tetragonal BaSrHf2O6 in P4/mmm, 12 GPa by LDA => volume 13 Å³ per atom
rock-salt ZrN in Fm-3m by r²SCAN => volume 12 Å³ per atom [experiment: volume = 11.99 Å³/atom (diffraction)]
monoclinic Ge2SeTe in P2_1/m by rev-vdW-DF2 => volume 26 Å³ per atom
trigonal WMoS3Te in P3m1, (0001) in-plane biaxial strain of +2% by PBE+D3(BJ) => volume 19 Å³ per atom
trigonal TiO2 in P3_221, (0001) in-plane biaxial strain of -0.75% by GGA-PBEsol => volume 20 Å³ per atom [experiment: unstrained TiO2 (P42/mnm): volume = 10.40 Å³/atom (diffraction)]
monoclinic Sn2Si3Ge5 in Cm, (100) in-plane biaxial strain of +1.2% by GGA-PBEsol => volume 24 Å³ per atom
Sb2ScAlO6 in Pmm2 by LDA => volume 12 Å³ per atom
monoclinic Sr2HfZrO6 in P2_1/c, (001) in-plane biaxial strain of +0.8% by r²SCAN => volume 14 Å³ per atom
monoclinic Y2TaNO8 in Cm by MACE-MPA-0 (machine-learned potential) => volume 13 Å³ per atom
Fe2GeC4 in Fd-3m by GGA-PBEsol => volume 10 Å³ per atom
trigonal MgCd2ZnS4 in P3m1 by GGA-PBE => volume 24 Å³ per atom
hexagonal Au2HgIn in P-6m2, 0.5 GPa by GGA-PBE => volume 23 Å³ per atom
tetragonal Ba2SnTiO6 in P4/mmm by GGA-PBEsol => volume 13 Å³ per atom
orthorhombic W2MoO9 in Cmmm by vdW-DF-cx => volume 15 Å³ per atom
hexagonal CsVI3 in P6_3/mmc, opposite spins on successive (0001) layers by GGA-PBEsol => volume 37 Å³ per atom [experiment: CsVI3 (P63/mmc): volume = 38.72 Å³/atom (diffraction)]
trigonal PdTeSe in P3m1, (11-20) in-plane biaxial strain of -2% by PBE+D3(BJ) => volume 21 Å³ per atom